Ba6Fe8S15 (I4/m): calculated and measured properties

### Volume
| source | value | notes |
|---|---|---|
| r2SCAN meta-GGA | 23.35 Å³/atom | calculated |
| r2SCAN+rVV10 | 22.86 Å³/atom | calculated |
| measured | 23.01 Å³/atom | diffraction |